Task: estimate the DFT (r2SCAN) result for CsCl-type CoSi [Pm-3m] (spins ferromagnetic).
Answer: net magnetization 0.47 μB per atom

Task: estimate the DFT (r2SCAN) result for ordered Mg₀.₅Cd₀.₅MnTe₂ [R3m] (remark: not the ground state).
Answer: net magnetization 1.25 μB per atom

Task: estimate the TM result for CrPd₃ [I4/mmm] (at a pressure of 5 GPa).
Answer: net magnetization 0.70 μB per atom

Task: estimate the BEEF-vdW result for D019 Ni₃In (at a pressure of 12 GPa).
Answer: net magnetization 0.11 μB per atom

Q: What does MS0 give for CoCr₂TiSe₆ [R3]?
A: The net magnetization is 0.50 μB per atom.

Q: What does AM05 give for FeZn₆ [Fm3̄m] (ferromagnetic order)?
A: The net magnetization is 0.16 μB per atom.

Task: estimate the DFT (PBEsol) result for Mn₄GaC₂As [P6̄m2].
Answer: net magnetization 0.81 μB per atom

Q: What does DFT (PBEsol) give for VReFe₄ [F4̄3m] ((001) in-plane biaxial strain of -1%)?
A: The net magnetization is 0.56 μB per atom.

Task: estimate the DFT (r2SCAN) result for D03 Mn₃Si ((001) in-plane biaxial strain of -0.5%).
Answer: net magnetization 1.76 μB per atom

Task: estimate the mBEEF result for Fe₃Sn [P6₃/mmc] (+1% uniaxial deformation along [11̄00]).
Answer: net magnetization 1.86 μB per atom
Experimentally, unstrained Fe3Sn (P63/mmc) has a saturation moment per atom of 1.7 μB (single crystal, 2 K, SQUID magnetometry).

Task: estimate the DFT (r2SCAN) result for FeSi [P6₃/mmc] (B4-type starting model).
Answer: net magnetization 0.94 μB per atom
In the lab, FeSi (phase not stated) shows a saturation moment per atom of 0.1 μB (5 K, disordered alloy, per Fe atom, magnetisation measurements).

Q: What does HISS give for C8H5NiS5 [P21] (at 1.5 GPa)?
A: The net magnetization is 0.05 μB per atom.